Calculated properties

| compound | space group | theory | remark | E_f [eV atom⁻¹] | experiment |
|---|---|---|---|---|---|
| Bi2Re3S3 | P-62m | PBE | doubtful: it includes the strain energy of another functional's geometry | 0.63 | - |
| corundum-type In2O3 | - | r2SCAN | doubtful: it includes the strain energy of another functional's geometry | -1.82 | formation enthalpy = -925.92 kJ/mol (α, 298 K) |
| Al2ScYO6 | P-3m1 | PBEsol | - | -3.35 | - |
| PbCs2GeCl6 | Fm-3m | WC | doubtful: it includes the strain energy of another functional's geometry | -1.47 | - |
| NaCuAs | P63/mmc | WC | doubtful: it includes the strain energy of another functional's geometry | -0.19 | - |
| Al4Au4TaBa | P4mm | LDA | doubtful: it includes the strain energy of another functional's geometry | -0.29 | - |
| Rb5Cl4I | P4/mmm | PET-OMAD-S (machine-learned potential) | - | -1.79 | - |
| SnGa3 | Cm | r2SCAN | - | 0.07 | - |
| Co3Ti3B | Fd-3m | PBE | - | -0.32 | - |
| Pb3NbPO8 | R3m | vdW-DF-cx | doubtful: it includes the strain energy of another functional's geometry | -1.97 | - |
| YGe2NbO8 | I-4 | r2SCAN | doubtful: it includes the strain energy of another functional's geometry | -2.55 | - |
| ZnMg3Si4P8 | P1 | MACE-MPA-0+D3(BJ) (machine-learned potential) | - | -0.39 | - |
| Cd2Mg2S3Se | P3m1 | PBEsol | - | -0.99 | - |
| WSnS4 | P-6m2 | PBE+D3(BJ) | - | -0.48 | - |
| CoHo2Si2 | C2/m | PBE | - | -0.77 | - |
| R-Nb2O5 | - | MACE-MPA-0+D3(BJ) (machine-learned potential) | - | -2.70 | Nb2O5 (phase not stated): formation enthalpy = -463.2 kcal/mol (298 K) |
| Al2WMoN4 | P3m1 | PET-MAD-S 1.6 (machine-learned potential) | - | -0.83 | - |
| Zn4PbMgS6 | R3m | LDA | - | -0.86 | - |
| Li2TaNbS6 | R3 | PBE | - | -1.02 | - |
| cubic Mg2Si | - | PBEsol | - | -0.16 | formation enthalpy = -67 kJ/mol |
| CdZnSn2O6 | R3 | LDA | doubtful: it includes the strain energy of another functional's geometry | -1.62 | - |
| GaCa3 | Fm-3m | PBEsol | - | -0.13 | - |
| GeBi2In2Te7 | P-3m1 | LDA | doubtful: it includes the strain energy of another functional's geometry | -0.18 | - |
| BiNaO3 | C2/m | LDA | - | -1.19 | - |